Ti2SiGe in Pmmm by PET-MAD-S 1.6 (machine-learned potential) -> volume per atom 15.2 Å³/atom
anatase TiO2 in I41/amd, -2.4% uniaxial strain along [001] by DFT-PBEsol -> volume per atom 11.2 Å³/atom [experimental value: unstrained TiO2 (I41/amd): volume 11.35 Å³/atom (298 K, diffraction)]
ordered Sn₀.₂₅Si₀.₇₅O₂ in C2/m by DFT-PBE -> volume per atom 9.1 Å³/atom
ordered In₀.₅Ga₀.₅S in P6̄m2, +4.5% biaxial strain in the (0001) plane by DFT (LDA) -> volume per atom 24.1 Å³/atom
ordered Ge₁.₅Si₀.₅C in P6₃/mmc by PET-OMAD-S (machine-learned potential) -> volume per atom 12.8 Å³/atom
zinc-blende InP in F-43m, +1% biaxial strain in the (001) plane by DFT-PBEsol -> volume per atom 25.5 Å³/atom [experimental value: unstrained InP (F-43m): volume 25.03 Å³/atom (diffraction)]
Nb₂TiN₃ in I4/mmm by SevenNet-0 (machine-learned potential) -> volume per atom 10.8 Å³/atom
Sn3Ge4Si5 in P3m1, -0.5% biaxial strain in the (0001) plane by PET-OMAD-S (machine-learned potential) -> volume per atom 24.0 Å³/atom
ordered In₀.₂₅Ga₀.₂₅Al₀.₅N in P3m1 by DFT-PBE -> volume per atom 12.2 Å³/atom
ordered SrGa₁.₅Al₂.₅ in P2, -3.6% uniaxial strain along [001] by PET-MAD-S 1.6 (machine-learned potential) -> volume per atom 21.2 Å³/atom
AgMn₄O₈ in R3̄m, +1.6% uniaxial strain along [11-20] by MACE-MPA-0 (machine-learned potential) -> volume per atom 13.7 Å³/atom
zirconium tetrachloride in P2/c, +2.4% uniaxial strain along [100] by PET-MAD-S 1.6+D3(BJ) (machine-learned potential) -> volume per atom 27.7 Å³/atom [experimental value: unstrained ZrCl4 (P2/c): volume 27.82 Å³/atom (diffraction)]
titanium disulfide in I4̄2d, at 1 GPa by DFT-PBEsol -> volume per atom 22.9 Å³/atom [experimental value: TiS2 (C2/m) at ambient pressure: volume 39.12 Å³/atom (diffraction)]
Pb2TiSnO6 in P4/mmm, at 9 GPa by PET-MAD-S 1.6 (machine-learned potential) -> volume per atom 12.3 Å³/atom
paraelectric lithium niobate, at 10 GPa by DFT-PBE -> volume per atom 10.2 Å³/atom [experimental value: LiNbO3 (R-3c) at ambient pressure: volume 10.29 Å³/atom (diffraction)]
Ba3HfTi2O9 in Pmm2, -1.2% biaxial strain in the (100) plane by PET-OMat-S (machine-learned potential) -> volume per atom 13.7 Å³/atom